DFT results

DFT-PBEsol run on BaPb3S4 in Cmmm, +1.6% uniaxial strain along [010] finished: mean atomic volume = 27.5 Å³ per atom
DFT (r2SCAN) run on ZrAlB4 in Pmmm, 1 + 1 superlattice finished: formation energy per atom = -0.47 eV atom⁻¹
DFT-PBEsol run on CaTeF6 in Fm-3m finished: lowest optical phonon frequency at Γ (imaginary shown as negative) = -29.67 cm^-1, ⟨ε∞⟩ = 2.211, static refractive index n(0) averaged over directions = 1.487, birefringence n∥ − n⊥ relative to the optic axis = 0.000
DFT-PBEsol run on Ti2InS in R3m finished: intrinsic resistivity at 300 K = 33.1 μΩ cm
r2SCAN+D3(BJ) run on cadmium metatantalate (CdTa2O6) in Imm2, on the lattice of ZnTa2O6 finished: ⟨ε∞⟩ = 5.117, static refractive index n(0) averaged over directions = 2.262
DFT-PBEsol run on MgHf2B6 in P6/mmm finished: DOS within ~0.2 eV of EF = 0.160 states/eV per atom, VRH shear modulus G = 211.7 GPa, Hill-averaged Young's modulus = 482.8 GPa, elastic constant C11 = 549.4 GPa, elastic constant C12 = 79.34 GPa, elastic constant C13 = 83.17 GPa
DFT-PBEsol run on Li3AgI4 in I-42m finished: bulk modulus = 18 GPa
PET-OMat-S (machine-learned potential) run on Ti2V3Mn in R-3m finished: VRH shear modulus G = 45.90 GPa, Hill-averaged Young's modulus = 125.5 GPa, elastic constant C11 = 208.5 GPa, elastic constant C12 = 122.0 GPa, elastic constant C13 = 126.3 GPa, elastic constant C33 = 250.9 GPa
DFT (r2SCAN) run on xenon (Xe) in P6_3/mmc, at 1.5 GPa finished: computed smallest direct gap = 6.995 eV [observed: Xe (Fm-3m) at ambient pressure: band gap = 9.3 eV (exciton series limit in absorption and reflection)]
HISS run on PbSi5C6 in P31m finished: computed energy gap = 3.48 eV
DFT (r2SCAN) run on InGaAl2P4 in P-42m, +0.8% uniaxial strain along [001] finished: lowest optical phonon frequency at Γ (imaginary shown as negative) = 88.84 cm^-1
DFT (r2SCAN) run on BaSrCa2O4 in P4/mmm finished: ρ_calc = 4.543 g/cm3, nearest-neighbor distance averaged over all atoms = 2.562 Å, lattice parameter a = 5.132 Å, unit-cell parameter c = 5.123 Å, avg. distance from Sr to its 6 NNs = 2.564 Å, avg. distance from Ca to its 6 NNs = 2.564 Å
DFT-PBEsol run on Sr2TiPtO6 in I4/m (remark: doubtful) finished: conduction-band effective mass = 0.40 mₑ
DD-r2SCANH run on MgCd4S5 in I-4 finished: computed energy gap = 3.16 eV
hybrid DFT (HSE06) run on HfWN2 in P-6m2 finished: DOS within ~0.4 eV of EF = 0.337 states/eV per atom
rMS-RPBEl run on CuAl2Si in P6_3/mmc finished: mean atomic volume = 15.4 Å³ per atom